DFT results

Calculations on TaWS2Se2 (P3m1) (+1.2% uniaxial strain along [1-100]) with PBE+D3(BJ) yield a calculated energy gap of 0.00 eV.

With DFT-r2SCAN, we obtain for Ba3PbS4 (Pm-3m) a calculated energy gap of 2.07 eV.

Calculations on a 2D sheet of Bi2Sb4Se6Te3 with HSE06@PBE yield a calculated energy gap of 1.23 eV.

Calculations on AlBiO3 (R-3) (+1.2% biaxial strain in the (0001) plane) with HSE06@PBE yield a calculated energy gap of 3.99 eV.

Measurements on Al0.2Ga0.8As (alloy, F-43m) find a band gap of 1.76 eV (film, low temperature, -400 mV bias, photocurrent onset). Calculations on Ga4AlAs5 (R3m) with DFT-PBE yield a calculated energy gap of 0.36 eV.

When PbSnO3 (Fd-3m) is measured, the band gap is 2.8 eV (powder, UV-vis diffuse reflectance). Calculations on cubic perovskite PbSnO3 with WC yield a calculated energy gap of 0.85 eV.

Measurements on KTaO3 (perovskite, Pm-3m) find a band gap of 3.5 eV. With vdW-DF-cx, we obtain for KTaO3 (Cmcm) a calculated energy gap of 4.13 eV.

With PW91, we obtain for CdZn5S3Se3 (Cm) (-1.5% biaxial strain in the (100) plane) a calculated energy gap of 1.41 eV.

Calculations on PdAu (R-3m) (-1.5% biaxial strain in the (10-10) plane, other dimensions held) with r2SCAN+rVV10 yield a calculated energy gap of 0.00 eV.

Calculations on BaCaW2O8 (I-4) (-1.5% biaxial strain in the (001) plane, other dimensions held) with AM05 yield a calculated energy gap of 4.26 eV.

Calculations on Ni2AsSb (P-6m2) (at 8 GPa) with PBE+D2 yield a calculated energy gap of 0.00 eV.

With GW (G0W0 from PBE), we obtain for InAlO3 (R32) (+2.25% uniaxial strain along [1-100]) a calculated energy gap of 4.09 eV.